First-principles data

With PBE, we obtain for half-Heusler TiPtGe (F-43m) a volume of 17.9 Å³ per atom.
With LDA, we obtain for Hg4SeTe3 (Pmm2, No. 25) a volume of 32.4 Å³ per atom.
Calculations on the cadmium mercury beryllium sulfide CdHgBe2S4 (P3m1, No. 156) with PBE yield a volume of 20.0 Å³ per atom.
With Stillinger-Weber (force field), we obtain for zinc sulphide (Imm2, No. 44) a volume of 19.8 Å³ per atom. Experiment gives ZnS (P63mc) a volume of 19.81 Å³/atom (diffraction).
Calculations on Ru2Co4PtGe2Si2 (P3m1, No. 156) with MACE-MPA-0 (machine-learned potential) yield a volume of 13.3 Å³ per atom.
Calculations on the potassium silver selenide KAg3Se2 (C2/m, No. 12) with r2SCAN yield a volume of 24.2 Å³ per atom. In experiments on KAg3Se2 (C2/m), the volume is 23.98 Å³/atom (diffraction).
Calculations on the indium gallium antimonide InGaSb2 (Cm, No. 8) with PBE yield a volume of 26.3 Å³ per atom.
With PET-OMat-S (machine-learned potential), we obtain for the hafnium niobium nitride Hf2NbN3 (Immm, No. 71) a volume of 11.5 Å³ per atom.
Calculations on the yttrium scandium indium nitride YSc2InN4 (P2/m, No. 10) with LDA yield a volume of 12.1 Å³ per atom.
Calculations on Ga2Te2S (Cc, No. 9) with r²SCAN+rVV10 yield a volume of 28.7 Å³ per atom.
With r2SCAN, we obtain for intermetallic Cu3Al (Pmmn, No. 59) a volume of 12.1 Å³ per atom.
With PBEsol, we obtain for monoclinic sodium hydroxide (P21/m, No. 11) a volume of 10.4 Å³ per atom. In experiments on it, the volume is 10.98 Å³/atom (diffraction).